Task: estimate the GGA-PBEsol result for rock-salt tin monotelluride (Fm$\bar{3}$m).
Answer: mean atomic volume 31.0 Å^3/atom
In the lab, it shows a volume of 31.55 Å³/atom (diffraction).

Q: What does r2SCAN meta-GGA give for Rh$_8$Y$_3$Ca (R3m)?
A: The formation energy per atom is -0.70 eV/atom.

Q: What does HSE06 hybrid DFT give for ZnNa$_2$GeO$_4$ (Pc)?
A: The computed smallest direct gap is 4.62 eV and the bandgap calculated with spin–orbit coupling (SOC) is 4.56 eV.

Task: estimate the r2SCAN meta-GGA result for Sr6Ga3O (Cmc21).
Answer: total magnetic moment per atom 0.00 μB per atom

Task: estimate the r2SCAN meta-GGA result for AgBaSeF (P4/nmm).
Answer: formation energy per atom -2.28 eV/atom

Q: What does r²SCAN+rVV10 give for PdSbO4 (Cmmm)?
A: The volumetric mass density is 7.02 g/cc, the ΔE vs. competing phases is 33 meV atom⁻¹, the cohesive energy per atom is 4.16 eV/atom and the electronic density of states at the Fermi level N(E$_F$) is 0.18 per eV per atom.

Task: estimate the r2SCAN meta-GGA result for Pd$_7$Ca$_3$B$_2$ (R$\bar{3}$m).
Answer: volumetric mass density 7.41 g/cc, ΔE vs. competing phases 22 meV atom⁻¹, cohesive energy per atom 4.60 eV/atom and electronic density of states at the Fermi level N(E$_F$) 0.19 per eV per atom

Q: What does r2SCAN meta-GGA give for Cr$_3$AlMg$_2$S$_8$(01$\bar{1}$2) (R$\bar{3}$m)?
A: The ionization potential is 5.88 eV.

Q: What does r2SCAN meta-GGA give for the (11-20) surface of γ2-Mn5Al8 (R3m)?
A: The electron work function is 4.31 eV.

Q: What does r²SCAN+rVV10 give for BaTe3 (P-421m)?
A: The bulk modulus B is 29 GPa.

Q: What does r²SCAN+U give for V$_6$SnO$_{12}$ (R$\bar{3}$) (remark: the magnetic order is undecided)?
A: The total magnetic moment per atom is 0.53 μB per atom.

Task: estimate the a learned potential, quasi-harmonic to first order, on a structure that the potential relaxed and DFT didn't result for AlV$_4$C$_3$ MAX phase.
Answer: coefficient of linear thermal expansion parallel to c at 300 K (machine learning force field) 5.8 ppm/°C

Q: What does HSE06 hybrid DFT give for Sc3VO6 (R-3)?
A: The computed electronic band gap is 2.94 eV.

Task: estimate the r2SCAN meta-GGA result for ZnMn$_6$GeN$_2$ (P4/mmm) (no spin).
Answer: mean atomic volume 10.3 Å^3/atom

Q: What does PBEsol+DMFT at 600 K with no U on the anions, paramagnetic give for cobalt(II) chromate (Cmcm) (double counting: following, bands: pbesol, kelvin: 600)?
A: The paramagnetic DMFT band gap is 1.55 eV, the maximum persistent local moment μ$_{loc}$ (one Cartesian component, paramagnetic DMFT) is 2.74 μ_B and the largest single-axis instantaneous local moment from dynamical mean-field theory is 2.80 μ_B.

Q: What does r2SCAN meta-GGA give for Li2Nd3In4 (C2/m) (remark: 4f moments left out)?
A: The total magnetic moment per atom is 0.00 μB per atom.

Q: What does r2SCAN meta-GGA give for CoMn$_2$Ge (I$\bar{4}$m2)?
A: The maximum atomic magnetic moment μ$_{max}$ is 3.34 μ_B, the magnetization is 0.23 T, the abs(P(E$_F$)) is 82 % and the E(lowest non-FM order) − E(FM) is -60 meV per magnetic atom.
As measured, CoMn2Ge (F-43m) has a saturation moment per atom of 0.7475 μB (polycrystal, 5 K, SQUID).

Task: estimate the DFT-LDA result for the (30-31) surface of Mg3In (P63/mmc).
Answer: electron work function 3.96 eV

Task: estimate the PBEsol+DMFT at 600 K result for Ti$_3$ScN$_4$ (R$\bar{3}$m) (double counting: following, bands: pbesol, kelvin: 600).
Answer: spectral weight on magnetic ions normalised to the total at the poorer edge of the DMFT energy gap, assigned 0 if there is no gap or a broad band sets it 0.00 %

Q: What does HSE06 hybrid DFT give for Zn$_2$Na$_2$Si$_2$O$_7$ (Ama2)?
A: The computed smallest direct gap is 5.61 eV.

Task: estimate the r2SCAN meta-GGA result for Al$_2$Fe$_3$Ge(11$\bar{2}$0) (P6$_3$/mmc).
Answer: electron work function 3.88 eV

Q: What does r2SCAN meta-GGA give for Cs$_2$SiO$_4$H$_2$ (P$\bar{1}$)?
A: The mean atomic volume is 16.3 Å^3/atom.

Task: estimate the r2SCAN meta-GGA result for FeNb$_4$P (I422).
Answer: volumetric mass density 8.03 g/cc, ΔE vs. competing phases 15 meV atom⁻¹, cohesive energy per atom 6.12 eV/atom and electronic density of states at the Fermi level N(E$_F$) 0.68 per eV per atom

Task: estimate the r2SCAN meta-GGA result for SnHgLi$_2$Se$_4$ (I$\bar{4}$2m).
Answer: computed electronic band gap 1.27 eV
In experiments on SnHgLi2Se4 (Pmn21), the band gap is 1.93 eV (single crystal).